[PET-OMat-S (machine-learned potential)] Ir3Cu4Al5 (Cmm2): minimum optical phonon frequency ω_min at the Γ point (imaginary modes negative) = -72.03 cm-1
[PBEsol] cubic double perovskite Sr2MnMoO6 (Fm-3m) (remark: doubtful): volume = 11.4 Å3/atom; vs experiment: Sr2MnMoO6 (P21/c): volume 12.81 Å³/atom (diffraction)
[PBEsol] monoclinic Ag2CO3, +4.5% biaxial strain in (100), no Poisson relaxation: mean NN distance = 1.597 Å, distance from silver to the closest atom in its first coordination shell = 2.196 Å, longest Ag–X distance (X = first-shell neighbor) = 2.731 Å
[PBE] orthorhombic GeSiCSn (No. 25), at 16 gigapascals: a-axis length = 3.118 Å, lattice parameter b = 3.879 Å, cell parameter along the c axis = 5.321 Å, volumetric mass density = 5.973 g cm⁻³, mean NN distance = 2.047 Å, distance from germanium to the closest atom in its first coordination shell = 2.310 Å
[revPBE] monoclinic Si3GeO8 (No. 3): hole conductivity effective mass (directional harmonic mean) = 1.055 mₑ
[RPBE] Cu6GaBi (P-6m2), -1% biaxial strain in the (0001) plane: calculated VBM–CBM gap = 0.00 eV
[LDA] marcasite-type FeP2 (No. 58) (remark: doubtful): hole conductivity effective mass (directional harmonic mean) = 3.210 mₑ
[LDA] Mg6CdZnSe8 (Cmmm), +0.5% biaxial strain in the (100) plane: a-axis length = 7.618 Å, lattice parameter b = 21.78 Å, cell parameter along the c axis = 3.828 Å, volumetric mass density = 4.996 g cm⁻³, mean NN distance = 2.684 Å, distance from zinc to the closest atom in its first coordination shell = 2.612 Å
[rev-vdW-DF2] rhombohedral Ga2PSb (No. 166): DOS within ~0.2 eV of EF = 0.448 states/eV per atom, average vF = 9.069 10⁵ m/s
[vdW-DF-C09] cubic CoPt (No. 221): DOS within ~0.2 eV of EF = 1.768 states/eV per atom, spin polarisation in the vicinity of the Fermi level = -80.81 %, largest atomic spin magnetic moment = 1.882 μ_B, ΔE relative to P4/mmm = 183.8 meV per atom; vs experiment: CoPt (P4/mmm): ordered moment 1.7 μB (powder, for Co, neutron diffraction)
[PBE] SrMn2O4 (C2/c), +0.5% uniaxial strain along [100]: longest Mn–X distance (X = first-shell neighbor) = 1.902 Å, mean transverse normal strain = -0.183 %
[PBE] monoclinic Al2PAs (No. 6): hole conductivity effective mass (directional harmonic mean) = 0.286 mₑ, GH = 43.31 GPa, aggregate Young's modulus Y (VRH) = 108.9 GPa, νH = 0.257, empirical-model Hv = 6.540 GPa
[HSE06@PBE] BiSb3Se3Te3, two-dimensional (2D) nanosheet: calculated VBM–CBM gap = 0.93 eV
[optB88-vdW] RuO2 (P42/mnm), +0.5% uniaxial strain along [001]: DOS within ~0.2 eV of EF = 0.544 states/eV per atom, strain-induced change in total energy = 0.228 meV per atom, applied uniaxial stress (σ > 0 for tension) = 1.844 GPa
[PBEsol] SnGeSi (C2/m): a-axis length = 13.79 Å, lattice parameter b = 4.118 Å, cell parameter along the c axis = 5.892 Å, volumetric mass density = 4.809 g cm⁻³, mean NN distance = 2.463 Å, β angle of the conventional unit cell = 115.1 deg
[HSE06@PBE] tetragonal CsPbBr3 (No. 140): calculated VBM–CBM gap = 2.51 eV
[LAK] orthorhombic TiMoSi4 (No. 38): DOS within ~0.2 eV of EF = 0.515 states/eV per atom
[PET-OMat-S (machine-learned potential)] rhombohedral InAgBr2 (No. 160), at 2 gigapascals (remark: doubtful: it relaxed to a cell whose proportions differ from the given one's by over 8%): volume = 34.2 Å3/atom
[r²SCAN] hexagonal Ag6SbBi (No. 187): calculated VBM–CBM gap = 0.00 eV
[PBE+U] monoclinic SrFe2F7 (No. 5): magnetization M = 0.00 Bohr magnetons per atom
[PBEsol] orthorhombic ZnGeN2 (No. 33): ΔE relative to Ima2 = -463.4 meV per atom
[r²SCAN] Pb4FeRuTa2O12 (I4/mmm): DOS within ~0.4 eV of EF = 0.119 states/eV per atom, spin polarisation in the vicinity of the Fermi level = -96.13 %, largest atomic spin magnetic moment = 3.736 μ_B
[revPBE] tetragonal Au (No. 139) (remark: doubtful: it relaxed to a cell whose proportions differ from the given one's by over 8%): DOS within ~0.2 eV of EF = 0.287 states/eV per atom, average vF = 13.92 10⁵ m/s, C11 = 121.4 GPa, C12 = 127.5 GPa, C13 = 124.7 GPa, C33 = 134.0 GPa
[PBEsol] orthorhombic CuAuBrI (No. 25): formation enthalpy = -0.12 eV/atom
[r²SCAN] rhombohedral Fe2Co2Ni (No. 160): volume = 11.2 Å3/atom
[LDA] hexagonal MoSn2 (No. 180): formation enthalpy = 0.10 eV/atom
[PBE+U] monoclinic Mn2CoNb2O8 (No. 15): largest atomic spin magnetic moment = 4.570 μ_B
[r²SCAN] tetragonal SnGeS2 (No. 129): effective mass of electrons = 0.31 mₑ
[r2SCAN+rVV10] trigonal SnBiBr (No. 156): DOS within ~0.2 eV of EF = 0.421 states/eV per atom, average vF = 8.128 10⁵ m/s
[PBEsol] LaPrCl6 (P-6): magnetization M = 0.25 Bohr magnetons per atom
[r²SCAN] Tl3AsSe2S (Cm), +1.6% uniaxial strain along [001] (remark: without LO-TO splitting): highest optical phonon frequency at Γ = 340 cm-1
[BLYP+D3(BJ)] SiS2-type BeI2, +1.6% [001] uniaxial strain: calculated VBM–CBM gap = 4.11 eV